DFT results

CaRu2P2 in I4/mmm by BEEF-vdW (remark: without LO-TO splitting) -> top optical phonon 362 cm⁻¹
ordered Sr0.5Ca0.5S in R-3m by r²SCAN (remark: without LO-TO splitting) -> top optical phonon 260 cm⁻¹
SnPb3Se2Te2 in Fmm2 by LDA (remark: without LO-TO splitting) -> top optical phonon 117 cm⁻¹
Hg2Zn2S3Te in P3m1 by r²SCAN (remark: without LO-TO splitting) -> top optical phonon 319 cm⁻¹
InGa4BP6 in P3m1 by GFN1-xTB (tight binding) (remark: without LO-TO splitting) -> top optical phonon 648 cm⁻¹
Nb2Co in I4/mcm by HSE06 (remark: without LO-TO splitting) -> top optical phonon 318 cm⁻¹
In4P3Sb in Amm2 by r²SCAN (remark: without LO-TO splitting) -> top optical phonon 309 cm⁻¹
Ti4RuPd in P4/mmm by PBEsol (remark: without LO-TO splitting) -> top optical phonon 328 cm⁻¹
Sc2HfIr2 in P-3m1, +1.5% uniaxial strain along [11-20] by HSE06 (remark: without LO-TO splitting) -> top optical phonon 262 cm⁻¹
HgGeF6 in R-3 by HSE06 (remark: without LO-TO splitting) -> top optical phonon 644 cm⁻¹
zinc-blende ZnSe in F-43m, -0.5% uniaxial strain along [110] by PBEsol (remark: without LO-TO splitting) -> top optical phonon 211 cm⁻¹ [expt.: unstrained ZnSe (zinc blende, F-43m): highest zone-centre phonon = 205 cm⁻¹ (powder, 300 K, Raman scattering)]
CdSc2SiN4 in I-42m, at 10 GPa by PBEsol (remark: without LO-TO splitting) -> top optical phonon 823 cm⁻¹
Be3Zn2Se5 in R3m, constrained to the Be3Zn2S5 lattice by r²SCAN (remark: without LO-TO splitting) -> top optical phonon 658 cm⁻¹
MgAl2HfO6 in R3 by r²SCAN (remark: without LO-TO splitting) -> top optical phonon 720 cm⁻¹
Mg4ZnO5 in I4/m, +1% biaxial strain in the (100) plane by PBEsol (remark: without LO-TO splitting) -> top optical phonon 521 cm⁻¹
RbH2PO3S in Cm by PBEsol (remark: without LO-TO splitting) -> top optical phonon 2343 cm⁻¹
ScAg2Zn3 in P6/mmm by HSEsol (remark: without LO-TO splitting) -> top optical phonon 269 cm⁻¹
ordered NaAl0.5Ga0.5Te2 in I-42m by SevenNet-l3i5+D3(BJ) (machine-learned potential) (remark: without LO-TO splitting) -> top optical phonon 321 cm⁻¹
Mg3GaN in Pm-3m by PBEsol (remark: without LO-TO splitting) -> top optical phonon 501 cm⁻¹
cubic NiP2 in Pa-3 by PBEsol (remark: without LO-TO splitting) -> top optical phonon 474 cm⁻¹
Ba2GaNbO6 in Fm-3m by PBEsol (remark: without LO-TO splitting) -> top optical phonon 767 cm⁻¹
W2RuNi in P4/mmm by r²SCAN (remark: without LO-TO splitting) -> top optical phonon 242 cm⁻¹
ordered Ge0.8Sn0.2S0.2Se0.8 in R3m by MACE-MPA-0 (machine-learned potential) (remark: without LO-TO splitting) -> top optical phonon 229 cm⁻¹
NbNiSn in F-43m, at 4.5 GPa by r²SCAN (remark: without LO-TO splitting) -> top optical phonon 231 cm⁻¹